Computed values

formula & space group & case & measured & theory & remark & result \\
\hline
ZnAu$_{2}$Pt & P4/mmm, tetragonal & - & - & MACE-MPA-0 (machine-learned potential) & - & elastic constant C44 56.43 GPa; Poisson's ratio (Hill average) 0.380; longitudinal speed of sound in a polycrystal 3.541 km/s; transverse speed of sound in a polycrystal 1.558 km/s; elastic Debye temperature 206.1 K \\
MgIr3 & Imm2 & - & - & r²SCAN & - & volume 14.4 Å³/atom \\
SnGe$_{4}$Se$_{4}$Te & R3m, rhombohedral & - & - & rVV10 & - & formation energy -0.27 eV/atom \\
PdRuP & F$\bar{4}$3m, cubic & - & - & PBEsol & - & elastic constant C44 58.91 GPa; Poisson's ratio (Hill average) 0.328; longitudinal speed of sound in a polycrystal 6.199 km/s; transverse speed of sound in a polycrystal 3.136 km/s; elastic Debye temperature 433.2 K \\
Pt$_{3}$Ru & Pmmm, orthorhombic & on the lattice of RuIr3 & - & r²SCAN & - & density of states within about 0.2 eV of the Fermi level 1.168 states/eV per atom \\
2H-aluminum nitride & - & -2.25% biaxial strain in the (11-20) plane & unstrained AlN (P63mc): thermal conductivity = 285 W/(m K) (300 K), thermal conductivity = 180 W/(m K) (ceramic, sintered); unstrained AlN (wurtzite, P63mc): thermal conductivity = 2.5 W/(cm K), or 250 W/(m K) (single crystal, 300 K) & PET-OMAD-S (machine-learned potential) & - & mean lattice thermal conductivity at 300 K 341.3 W/(m K); lattice thermal conductivity across the c axis at 300 K 344.5 W/(m K); lattice thermal conductivity along the c axis at 300 K 335.0 W/(m K); mean lattice thermal conductivity at 300 K with a single isotope of each element 341.8 W/(m K) \\
SnZrHfS$_{6}$ & Cm, monoclinic & +1% biaxial strain in the (001) plane & - & r2SCAN+D3(BJ) & - & energy relative to the unstrained cell 2.267 meV/atom; mean in-plane stress, positive in tension 1.562 GPa \\
SiS2 & Pna21 & -0.75% biaxial strain in the (001) plane & - & PBEsol & - & energy relative to the unstrained cell 0.520 meV/atom; mean in-plane stress, positive in tension -0.528 GPa \\
PtPdNi2Si2 & P4mm & - & - & r²SCAN & - & lowest optical phonon at the zone centre (negative if imaginary) 104.5 cm⁻¹ \\
trigonal barium disilicide & P$\bar{3}$m1, trigonal & -1.6% uniaxial strain along [11-20] & BaSi2 (high-pressure form, EuGe2 type, P-3m1): density = 4.26 g/cm³; unstrained BaSi2 (P-3m1): a = 4.061, c = 5.293 Å (polycrystal, powder XRD) & r²SCAN & - & lattice constant a 4.057 Å; lattice constant c 5.395 Å; density 4.224 g/cm³; mean distance to the nearest neighbour 2.719 Å; shortest distance from Ba to its first shell of neighbours 3.309 Å; longest distance from Ba to its first shell of neighbours 3.316 Å \\
MnRh2Al3 & P4/mmm & on the lattice of MnCo2Al3 & - & HSE06 & - & density of states within about 0.2 eV of the Fermi level 0.201 states/eV per atom; spin polarisation near the Fermi level -24.81 %; largest spin moment on one atom 3.523 μB \\
SrLi2O2 & I41/amd & - & - & SevenNet-l3i5 (machine-learned potential) & - & shear modulus (Hill average) 36.86 GPa; Young's modulus (Hill average) 93.25 GPa; elastic constant C11 104.4 GPa; elastic constant C12 25.36 GPa; elastic constant C13 49.72 GPa; elastic constant C33 163.3 GPa \\
HfLa$_{2}$SrO$_{6}$ & R$\bar{3}$, rhombohedral & - & - & PBEsol & - & formation energy -3.36 eV/atom \\
Mg$_{2}$SiGeAs$_{4}$ & I$\bar{4}$, tetragonal & - & - & PET-OMat-S (machine-learned potential) & - & lowest optical phonon at the zone centre (negative if imaginary) 73.12 cm⁻¹ \\
CsKS & R-3m & - & - & PET-OMAD-S (machine-learned potential) & - & volume 37.9 Å³/atom \\
2H-WS2 & P63/mmc & at 3 GPa & - & r2SCAN+D3(BJ) & - & change in volume -4.852 % \\
MgYAuGa & F-43m & - & - & r²SCAN & - & formation energy -0.68 eV/atom \\
IrV & Pmma, orthorhombic & - & - & PBEsol & without LO-TO splitting & highest zone-center phonon frequency 250 cm-1 \\
MoAl$_{2}$SrBa$_{2}$O$_{9}$ & P$\bar{3}$m1, trigonal & - & - & r²SCAN & - & mean electron effective mass 1.32 m_e \\
CsHSe & P21/m & - & - & r2SCAN+D3(BJ)-ATM & - & calculated band gap 3.20 eV \\
BaTlO6I & P312 & - & - & OFR2 & doubtful & hole mass (harmonic mean over directions) 5.442 m_e \\
AlCu & P4mm, tetragonal & - & - & mBEEF & - & density of states within about 0.2 eV of the Fermi level 0.297 states/eV per atom \\
TlTaF6 & R-3m & - & - & HSE06 & - & calculated smallest direct gap 7.001 eV \\
CuAgSb$_{2}$S$_{4}$ & I$\bar{4}$2m, tetragonal & - & - & LDA & - & calculated band gap 0.00 eV \\
RuMgAs & P$\bar{6}$2m, hexagonal & - & - & TM & - & density of states within about 0.2 eV of the Fermi level 0.350 states/eV per atom \\
Li2CdSiSe4 & I-4 & -2.4% uniaxial strain along [100], other dimensions held & - & PBEsol & without LO-TO splitting & highest zone-center phonon frequency 414 cm-1 \\
Ba3AsBr3 & Pm-3m & - & - & r2SCAN+D3(BJ) & doubtful & mean electronic relative permittivity 4.566; long-wavelength refractive index (mean over directions) 2.137 \\
Nb6RhNi & Pm-3 & - & - & MACE-MPA-0 (machine-learned potential) & - & lowest optical phonon at the zone centre (negative if imaginary) 95.81 cm⁻¹ \\
PtSi2 & Fm-3m & - & - & AM05 & - & volume 15.8 Å³/atom \\
MoSi2-type AlAu$_{2}$ & I4/mmm, tetragonal & - & - & r²SCAN & without LO-TO splitting & highest zone-center phonon frequency 191 cm-1 \\
Al$_{2}$GaN$_{3}$ & P3m1, trigonal & +2% biaxial strain in the (0001) plane, other dimensions held & Al2GaN3 (alloy, P63mc): band gap = 4.87 eV (film, optical transmittance and reflectance) & DD-r2SCANH & - & calculated band gap 4.73 eV \\
Li2ScGaS4 & I-4 & - & - & PBEsol & - & elastic constant C33 56.51 GPa; elastic constant C44 19.12 GPa; Poisson's ratio (Hill average) 0.354; longitudinal speed of sound in a polycrystal 4.857 km/s; transverse speed of sound in a polycrystal 2.309 km/s; elastic Debye temperature 279.8 K \\